Simulation summary

r²SCAN run on TiNb2C2 (space group P-3m1) finished: total magnetic moment per atom = 0.00 μ_B/atom
GGA-PBEsol run on ErAu2In (space group Fm-3m) (remark: 4f moments left out) finished: total magnetic moment per atom = 0.00 μ_B/atom
HSE run on Ba3Ga3TaSi2O14 (space group P321) finished: total magnetic moment per atom = 0.00 μ_B/atom
r²SCAN run on La2Pd6Zn (space group P-3m1) finished: total magnetic moment per atom = 0.00 μ_B/atom
r2SCAN+rVV10 run on Hg3CdSe4 (space group Pmn21) finished: total magnetic moment per atom = 0.00 μ_B/atom
r²SCAN run on Sc3TaN4 (space group Cmmm) finished: total magnetic moment per atom = 0.00 μ_B/atom
r2SCAN+rVV10 run on Zr5Sn4 (space group P63/mcm) finished: total magnetic moment per atom = 0.00 μ_B/atom
r²SCAN run on Zr3CdO (space group Pm-3m) finished: total magnetic moment per atom = 0.00 μ_B/atom
r²SCAN run on MgZrNi4 (space group F-43m) finished: total magnetic moment per atom = 0.00 μ_B/atom
r2SCAN+rVV10 run on CsBeSbSe3 (space group Cmc21) finished: total magnetic moment per atom = 0.00 μ_B/atom
r²SCAN run on YAg3O4 (space group Pm-3n) finished: total magnetic moment per atom = 0.00 μ_B/atom
r²SCAN run on AgMg2GaSe4 (space group Pmn21) finished: total magnetic moment per atom = 0.00 μ_B/atom
HSE run on Li2PtO2 (space group Immm) finished: total magnetic moment per atom = 0.00 μ_B/atom
r2SCAN+U run on CaMo2O4 (space group Fd-3m) finished: total magnetic moment per atom = 0.00 μ_B/atom
r²SCAN run on Ti2Ta3Mo4 (space group P-3m1) finished: total magnetic moment per atom = 0.00 μ_B/atom
HSE run on Ag2BeSnSe4 (space group I-4) finished: total magnetic moment per atom = 0.00 μ_B/atom
r2SCAN+rVV10 run on Li2ZnSnTe4 (space group I-42m) finished: total magnetic moment per atom = 0.00 μ_B/atom
r²SCAN run on NbNiAs2 (space group Pnma) finished: total magnetic moment per atom = 0.00 μ_B/atom
r²SCAN run on Th3In2C (space group Cmmm) finished: total magnetic moment per atom = 0.00 μ_B/atom
r2SCAN+rVV10 run on Tl2MgSnTe4 (space group I-42m) finished: total magnetic moment per atom = 0.00 μ_B/atom
r²SCAN run on CsCl-type ScPt finished: total magnetic moment per atom = 0.00 μ_B/atom
r2SCAN+rVV10 run on cubic spinel ZnIn2O4 finished: total magnetic moment per atom = 0.00 μ_B/atom
r²SCAN run on CaPt3Ge (space group P4mm) finished: total magnetic moment per atom = 0.00 μ_B/atom
r²SCAN run on BaAu2 (space group P6/mmm) finished: total magnetic moment per atom = 0.00 μ_B/atom
r2SCAN+U run on BaCr3(P2O7)2 (space group P21/c) finished: total magnetic moment per atom = 0.00 μ_B/atom
r²SCAN run on Ta3Al (space group Cmcm) finished: total magnetic moment per atom = 0.00 μ_B/atom
r²SCAN run on YHfZr2N4 (space group R3m) finished: total magnetic moment per atom = 0.00 μ_B/atom
r²SCAN run on Sc5Ge2Se2 (space group Cmce) finished: total magnetic moment per atom = 0.26 μ_B/atom
r2SCAN+rVV10 run on CaC2O2N2 (space group Cc) finished: total magnetic moment per atom = 0.00 μ_B/atom
r²SCAN run on Nb4NiGe (space group P4/mcc) finished: total magnetic moment per atom = 0.00 μ_B/atom
r²SCAN run on CeGa2 (space group P6/mmm) finished: total magnetic moment per atom = 0.35 μ_B/atom [expt.: saturation moment per atom = 0.4667 μB]
r²SCAN run on Hf3N4 (space group Cmcm) finished: total magnetic moment per atom = 0.00 μ_B/atom